According to MACE-MPA-0 (machine-learned potential), the Mg3S2Se(100) surface (space group Immm) (7.4 Å slab) has a surface energy of 0.67 J/m².
According to DD-r²SCANH, a neutral Br monovacancy (V_Br) (site 1 of 3) in Rb3Mn2Br7 (space group I4/mmm) (calculated in a cell of 24 atoms) (remark: not the ground state; doubtful: the moment doesn't fit the electron count, so bands are partly filled on this k-mesh) has a theoretical widest band gap in the vicinity of the Fermi level of 3.375 eV, a theoretical E_gap (HOMO-LUMO) of 0.000 eV, a net magnetic moment of the simulation cell (spin only) of 19.75 Bohr magnetons and a largest local magnetic moment (spin contribution) of 4.598 Bohr magnetons.
According to r2SCAN, Pb incorporated on the Sn sublattice (Pb_Sn) in Ca2SnGeTe4 (space group P2/m) (on 1 of 4 sublattice sites) has a lattice parameter a of 7.731 Å, a unit-cell parameter b of 4.456 Å, a unit cell dimension c of 7.782 Å, a ⟨d_NN⟩ (dopant site, 6-fold coordination) of 3.209 Å and a volumetric strain based on volume per atom of 0.496 %.
According to PBEsol, Zr2Pt3Si4 (space group Cmce) has a Debye temperature from elastic constants of 373.7 K.
At the rev-vdW-DF2 level, a two-dimensional structure of Zr3NbS8 (space group R-3m) (1L) shows a cleavage energy of 0.35 J/m².
According to PBEsol, Nb incorporated on the Hf sublattice (Nb_Hf) in Ba2LaHfO6 (space group C2/m) (on 1 of 4 sublattice sites) has a substitution energy of -0.70 eV.
According to HSE06, Sn substituting for Sb in NaGeSb (space group P63mc) (1 in 8) (remark: doubtful: it includes the strain energy of another functional's geometry) has a substitution energy of 0.67 eV.
According to vdW-DF-C09, the Nb3IrPt2(110) surface (space group P4/mmm) (7.9 Å slab) (remark: doubtful: it includes the strain energy of another functional's geometry) has a surface energy of 3.21 J/m².
At the HSE03+SOC level, the Sr2MgAg(110) surface (space group P4/mmm) (8.3 Å slab) shows a theoretical E_g of 0.00 eV.
Experiment gives undoped LaVO4 (monoclinic monazite, P21/c) a band gap of 3.5 eV (powder). At the DSH level, Na incorporated on the La sublattice (Na_La) in zircon-type LaVO4 (on 1 of 6 sublattice sites) shows a theoretical widest band gap in the vicinity of the Fermi level of 3.043 eV, a theoretical E_gap (HOMO-LUMO) of 2.514 eV, a net magnetic moment of the simulation cell (spin only) of 2 Bohr magnetons and a largest local magnetic moment (spin contribution) of 0.563 Bohr magnetons.
According to HSE06, a neutral Nb monovacancy (V_Nb) in ZrTi4NbN6 (space group P3m1) (48-atom host supercell, chemical potentials taken from the elemental phases) (remark: doubtful: it includes the strain energy of another functional's geometry) has a formation enthalpy of 1.24 eV.
According to PBEsol, a neutral Sc monovacancy (V_Sc) (site 2 of 3) in Y2Sc3InN6 (space group C2) (calculated in a cell of 36 atoms) (remark: doubtful: the moment doesn't fit the electron count, so bands are partly filled on this k-mesh) has a net magnetic moment of the simulation cell (spin only) of 2.131 Bohr magnetons and a largest local magnetic moment (spin contribution) of 0.311 Bohr magnetons.
At the PBEsol level, Te incorporated on the Se sublattice (Te_Se) in a sheet of Th2S2SeH2 (on 1 of 4 sublattice sites) shows an IP of 7.07 eV.
At the r2SCAN level, a neutral O monovacancy (V_O) in CaRuO4 (space group I4_1) (calculated in a cell of 24 atoms) shows an avg. 1NN radial relaxation around the defect (+ outward, − inward) of -0.012 Å and a largest displacement of a host atom of 0.497 Å.
At the r2SCAN level, a neutral In-on-Pd antisite defect (In_Pd) (next to 4 In and 8 Pd) in Pd5AuIn2 (space group I4/mmm) (calculated in a cell of 32 atoms) shows an avg. 1NN radial relaxation around the defect (+ outward, − inward) of 0.025 Å and a largest displacement of a host atom of 0.157 Å.
According to r²SCAN+rVV10, NiVO4 (space group C2/c) has a CBM effective mass of 2.40 m0.
At the r2SCAN level, Fe3Co4 (space group R-3m) shows a N(E) within ~0.4 eV of E_F of 0.468 states/eV per atom, a near-E_F spin polarization of -47.07 % and a largest local magnetic moment (spin contribution) of 2.926 Bohr magnetons.
At the r2SCAN level, Ag2HgGeSTe3 (space group Cm) shows a lattice parameter a of 8.910 Å, a unit-cell parameter b of 8.817 Å and a unit cell dimension c of 7.466 Å.
At the LDA level, a two-dimensional structure of ZrSnSe4 (space group Cmc2_1) (layer count 2) shows an electron affinity (EA) of 4.41 eV.
At the LDA level, the IrAu2Zn5(100) surface (space group I4/mmm) (4.0 Å slab) shows a N(E) within ~0.2 eV of E_F of 0.327 states/eV per atom.
According to SCAN+rVV10, the (110) surface of MgSc3In2 (space group P4/mmm) (10.0 Å film) (remark: doubtful: it includes the strain energy of another functional's geometry) has a surface energy of 1.27 J/m².
According to r2SCAN, Se incorporated on the Bi sublattice (Se_Bi) in La3Cu3Bi4 (space group I-43d) (on 1 of 16 sublattice sites) has a lattice parameter a of 10.06 Å, a ⟨d_NN⟩ (dopant site, 3-fold coordination) of 2.748 Å and a volumetric strain based on volume per atom of -0.757 %.
Measurements on undoped GaSb (zincblende, F-43m) find a band gap of 0.73 eV (300 K). At the HSE06 level, Ta incorporated on the Ga sublattice (Ta_Ga) in cubic GaSb (6.25% Ta-doped) (remark: doubtful: differences from other cells or methods may come from unequal k-meshes, smearings or other settings) shows a theoretical widest band gap in the vicinity of the Fermi level of 0.783 eV and a theoretical E_gap (HOMO-LUMO) of 0.783 eV.
At the r2SCAN level, a neutral Te monovacancy (V_Te) in B2 BaTe (32-atom simulation cell, Ba-rich chemical potentials) shows a formation enthalpy of 0.10 eV.